Calculated properties

Task: estimate the r²SCAN+rVV10 result for cubic SrF₂.
Answer: total (electronic + ionic) dielectric constant 6.4
As measured, it has a static permittivity of 6.4647 (fluorite, 298 K).

Task: estimate the DFT-LDA result for delafossite CuAlO₂ (R3̄m).
Answer: electronic part of the relative permittivity (εel) 5.69
In experiments on it, the electronic permittivity is 3.6 (single crystal, along c, refractive index from interference fringes).